DFT results

Task: estimate the GGA-PBE result for Ti3Cu2Si3 in Cmcm.
Answer: volume 14.2 A^3/atom

Q: What does r2SCANh give for Cs$_2$WO$_2$F$_4$ in C2/m, #12?
A: The calculated bandgap energy is 3.81 eV.

Task: estimate the r²SCAN result for K$_8$Cu$_3$O$_8$ in C2/m, #12.
Answer: calculated bandgap energy 0.42 eV

Q: What does r²SCAN give for TlLu(SO$_4$)$_2$ in P$\bar{3}$m1, #164?
A: The magnetic moment per atom is 0.00 μB per atom.

Task: estimate the r2SCANh result for silver aluminate (AgAlO$_2$) in Pna2$_1$, #33.
Answer: calculated smallest direct band-gap energy E$_g$,dir 2.35 eV, mass density 5.47 g/cc and decomposition energy ΔE$_d$ (compound minus competing phases) 66 meV atom⁻¹

Task: estimate the r²SCAN result for cubic perovskite BaSiO3 in Pm-3m.
Answer: mass density 6.51 g/cc, decomposition energy ΔE$_d$ (compound minus competing phases) 521 meV atom⁻¹ and cohesive energy 5.77 eV atom⁻¹
Experiment gives BaSiO3 (monoclinic) a density of 4.4 g/cm³.

Q: What does GGA-PBE give for Na4CuAs2 in R-3m?
A: The magnetic moment per atom is 0.00 μB per atom.

Task: estimate the r2SCAN+rVV10 result for CsAuSe3 in C2/c.
Answer: volume 31.1 A^3/atom
In the lab, it shows a volume of 31.67 Å³/atom (diffraction).

Q: What does r²SCAN give for CsCdH$_3$ in Pm$\bar{3}$m, #221?
A: The magnetic moment per atom is 0.00 μB per atom.

Task: estimate the r²SCAN result for TlWF$_6$ in R$\bar{3}$m, #166.
Answer: calculated bandgap energy 0.62 eV

Q: What does r2SCAN+U give for NaLiFe$_2$O$_4$ in Imma, #74?
A: The heat of formation is -1.83 eV atom⁻¹.

Q: What does HSE give for PbCdIn$_2$Te$_4$ in R3m, #160?
A: The calculated bandgap energy is 0.00 eV.

Task: estimate the r²SCAN result for Re$_3$AsS$_3$ in R$\bar{3}$, #148.
Answer: volume 19.1 A^3/atom

Q: What does r2SCAN+rVV10 give for K$_2$NaInBi$_2$ in P$\bar{4}$m2, #115?
A: The magnetic moment per atom is 0.00 μB per atom.

Task: estimate the GGA-PBE result for NdNiSb in P6$_3$/mmc, #194 (remark: 4f moments left out).
Answer: magnetic moment per atom 0.00 μB per atom

Q: What does r²SCAN give for EuCoAl$_3$Si in Cmcm, #63?
A: The volume is 17.0 A^3/atom.